Computed values

rhombohedral ordered NaLiTe0.5Se0.5 (R3m, rhombohedral), (11-20) face, 7.1 Å film | r2SCAN+D3(BJ) | electron affinity 2.04 eV
B2 LiMg (Pm-3m, cubic) | GGA-PBEsol | density 1.301 g/cm³ | mean distance from Li to its 8 nearest neighbours 2.959 Å | mean distance from Mg to its 8 nearest neighbours 2.959 Å
trigonal AlB2P3 (P3m1, trigonal) | GGA-PBE | volume 14.5 Å³/atom
NbRu2Al (P4/mmm), (110) surface, 6.6 Å film | GGA-PBE | mean distance to the nearest neighbour 2.611 Å | distance between the film's outermost nuclei 4.580 Å | shortest distance between two atoms 2.532 Å
monoclinic ordered GaP0.4As0.6 (Cm, monoclinic) | PBE0@PBE | calculated widest gap near the Fermi level 2.426 eV | calculated gap between filled and empty levels 2.426 eV; vs experiment: GaP0.4As0.6 (alloy, F-43m): band gap = 1.91 eV (300 K)
monoclinic GeN4Si2 (Pm, monoclinic), neutral nitrogen-site vacancy (site 4 of 8), 28-atom cell | PBE+D3(BJ) (remark: doubtful) | net spin moment of the cell 0.486 μB | largest spin moment on one atom 0.072 μB
monoclinic ordered Si1.5Ge0.5C (C2, monoclinic), (100) face, 15.2 Å film | LDA | ionization energy 4.95 eV
MnP-type GePt, (100) face, 11.5 Å film | GGA-PBE (remark: doubtful) | density of states within about 0.2 eV of the Fermi level 0.313 states/eV per atom